Computed values

crystal & symmetry & case & functional & EA [eV] & expt. \\
\hline
Sn2ZrPtS4Se4 & - & v_Sn^{0} in a sheet, 36-atom supercell & PBE & 5.31 & - \\
rhombohedral indium oxide & - & (0001) surface, film thickness 14.6 Å & HSE06@PBE & 4.90 & In2O3 (Ia-3): electron affinity 4.45 eV \\
CdCl2-type cobalt chloride & No. 166 & 2D sheet, 4-layer-thick film & PBE & 5.85 & - \\
thortveitite (Sc2Si2O7) & C2/m & (110) surface, 15.2 Å film & LDA & 3.58 & - \\
ScYN2 & - & film with its surfaces parallel to the (11-20) planes, roughly 8 angstroms thick & HSE06 & 1.56 & - \\
BaS2 (barium disulfide) & No. 15 & (010) surface, film thickness 4.8 Å & HSE06@PBE & 2.92 & - \\
WS2 (tungsten disulfide) & No. 194 & 2D sheet, 1-layer slab & LDA & 3.94 & WS2 (R3m): electron affinity 3.62 eV (film, 1 layer, inverse photoemission with UPS) \\
CaF2 (calcium fluoride) & No. 62 & (010) surface, film thickness 7.3 Å & PBE & 1.41 & - \\
alpha-GeSe & Pnma & sheet, 1 layer & rev-vdW-DF2 & 3.54 & GeSe (Pnma): electron affinity 4.27 eV (ionisation energy less the band gap) \\
RuS2 (ruthenium disulfide) & No. 58 & (001) surface, film thickness 19.8 Å & HSE06@PBE & 4.49 & - \\
InSb (indium antimonide) & - & (110) surface, film thickness 11.7 Å & PBE+D3 & 3.79 & electron affinity 4.59 eV (single crystal, (110) face, photoelectric threshold minus gap) \\
Ge3Si & No. 160 & (11-20) surface, H-passivated thin film, t = 6.0 Å & PBE & 3.33 & - \\
theta-alumina & - & (001) surface, film thickness 16.4 Å & PBE+D3(BJ) & 3.89 & Al2O3 (amorphous): electron affinity 3 eV \\
Cd5S2SeTe2 & R3m & (11-20) surface, 8.7 Å film & LAK & 3.88 & - \\
InGa3AsPSb2 & No. 8 & (010) surface, film thickness 10.5 Å & PBEsol & 4.14 & - \\
PtS2 (platinum disulfide) & No. 164 & 2D sheet, 2-layer-thick film & r2SCAN & 4.83 & - \\
CdI2-type hafnium diselenide & - & 2D sheet, 1-layer slab & LDA & 5.24 & - \\
Pb2SnO3 & No. 11 & 2D sheet, 2-layer-thick film & rev-vdW-DF2 & 2.83 & - \\
CuPt-ordered InGaSb2 & - & (11-20) surface, film thickness 4.5 Å & PBE & 3.55 & - \\
PbSnS2 & No. 38 & (010) surface, film thickness 8.2 Å & PBEsol & 4.20 & - \\
Sn3SeTe2 & No. 164 & (10-10) surface, film thickness 7.6 Å & PBEsol & 4.45 & - \\
Ag2AlGaAs2I2 & No. 5 & (100) surface, film thickness 9.2 Å & HSE06@PBE & 4.08 & - \\
AgAuS & No. 63 & (100) surface, film thickness 6.7 Å & WC & 4.11 & - \\
TlBiSSe & C2/m & (100) surface, 7.5 Å film & PBE & 3.48 & - \\